Calculated properties

We ran DFT (r2SCAN) on ordered In0.5Ga0.5Te (I4/mcm) (-1% uniaxial strain along [100]) (remark: doubtful: differences from other cells or methods may come from unequal k-meshes, smearings or other settings) and found that its lowest zone-center optical phonon frequency (negative if imaginary) is -36.23 cm⁻¹.

We ran DFT (r2SCAN) on CsZnAs (P-6m2) and found that its cell volume per atom is 30.7 Å³ per atom.

When ilmenite-type MgGeO3 (R-3) (-3% biaxial strain in the (10-10) plane) is calculated with hybrid DFT (HSE06), the c is 13.34 Å, the crystallographic density D_x is 5.185 g/cm3, the mean nearest-neighbour (NN) spacing is 1.863 Å, the d_min(Mg–first shell) is 1.963 Å, the longest center-to-vertex distance in the Mg coordination polyhedron is 2.181 Å and the (10-10) out-of-plane strain is 2.025 %. Experiment gives unstrained MgGeO3 (R-3) a = 4.937, c = 13.741 Å (298 K, X-ray powder diffraction). Experiment gives unstrained MgGeO3 (ilmenite, R-3) a density of 4.97 g/cm³.

We ran DFT (r2SCAN) on Nb2RhSi2 (P4/mbm) and found that its enthalpy of formation is -0.73 eV atom⁻¹.

When FeMnNi (I4mm) is calculated with MACE-MPA-0 (machine-learned potential), the Hill shear modulus is 75.05 GPa, the isotropic Young's modulus in the Voigt–Reuss–Hill (VRH) scheme is 184.2 GPa, the c11 is 234.7 GPa, the c12 is 9.89 GPa, the c13 is 86.71 GPa and the c33 is 177.2 GPa. Experimentally, FeMnNi (alloy, Fm-3m) has a shear modulus of 76.1 GPa (293 K).

We ran optB86b-vdW on Y3AgAuIn (I4/mmm) and found that its N(E) within ~0.4 eV of E_F is 0.784 states/eV per atom.

We ran GFN1-xTB (tight binding) on Ag2PbBr4 (C2/m) (remark: doubtful: it relaxed to a cell whose proportions differ from the given one's by over 8%) and found that its transverse elastic wave velocity in the polycrystal is 1.205 km/s and its Debye temperature from elastic constants is 129.9 K.

We ran r²SCAN+rVV10 on Ti2AuNi3Al2 (P-4m2) and found that its cell volume per atom is 13.4 Å³ per atom.

We ran DFT-PBEsol on TiRu2P2 (I4/mmm) and found that its ρλ figure of merit for basal-plane transport is 14.48 10⁻¹⁶ Ω m², its ρλ along the c-axis is 9.255 10⁻¹⁶ Ω m², its Poisson's ratio (Voigt–Reuss–Hill average) is 0.355, its longitudinal wave velocity of the polycrystalline aggregate is 6.596 km/s, its transverse elastic wave velocity in the polycrystal is 3.125 km/s and its Debye temperature from elastic constants is 435.1 K.

When SrAlSi (I41md) (on the lattice of SrGaSi) is calculated with DFT (LDA), the N(E) within ~0.2 eV of E_F is 0.432 states/eV per atom.

We ran r²SCAN+D4 on Ba2PoTe (P4/mmm) and found that its calculated band-gap energy is 1.87 eV.

We ran MACE-MPA-0 (machine-learned potential) on ordered Cd0.25Zn0.75Te0.75Se0.25 (Pmm2) and found that its cell volume per atom is 29.8 Å³ per atom.

When AgCuCo2O4 (P-6m2) is calculated with DFT (r2SCAN), the bulk modulus K is 196 GPa.

We ran r²SCAN+D3(BJ) on Rb2YScS4 (P-3m1) and found that its cell volume per atom is 25.4 Å³ per atom.

When SbGa3Se4Te2 (Cm) is calculated with DFT (r2SCAN), the cell volume per atom is 30.0 Å³ per atom.

When C40 WSi2 (-0.5% uniaxial strain along [1-100]) is calculated with DFT (r2SCAN), the average transverse strain is 0.096 %.

When CdSc2ZrO (P4/mmm) (on the lattice of MgSc2ZrO) is calculated with MACE-MPA-0 (machine-learned potential), the lowest zone-center optical phonon frequency (negative if imaginary) is 103.4 cm⁻¹.

We ran hybrid DFT (HSE06) on SrZn3Al (I4mm) and found that its calculated band-gap energy is 0.00 eV.

We ran DFT (r2SCAN) on Si (Ia-3) (+1.8% shear strain between [001] and [110]) and found that its mean nearest-neighbour (NN) spacing is 2.317 Å, its d_min(Si–first shell) is 2.315 Å and its longest center-to-vertex distance in the Si coordination polyhedron is 2.400 Å.

When RuSeF (P3m1) (on the lattice of RuSF) is calculated with rVV10, the magnetic moment is 0.33 μB per atom.

When CdAu5Al (P4/mmm) is calculated with r²SCAN+SOC, the enthalpy of formation is -0.24 eV atom⁻¹.

When ordered Sc0.25In0.5Al0.25N (Cmmm) is calculated with DFT-PBEsol, the effective mass of electrons is 0.16 m_e.

When Cd2HgS2Te (I-4m2) is calculated with r²SCAN+rVV10, the orientationally averaged effective hole mass (harmonic average) is 0.177 m_e.

When Heusler FeCo2Ge is calculated with DFT (r2SCAN) (remark: without LO-TO splitting), the highest phonon wavenumber at q = 0 (without LO–TO splitting) is 252 cm⁻¹.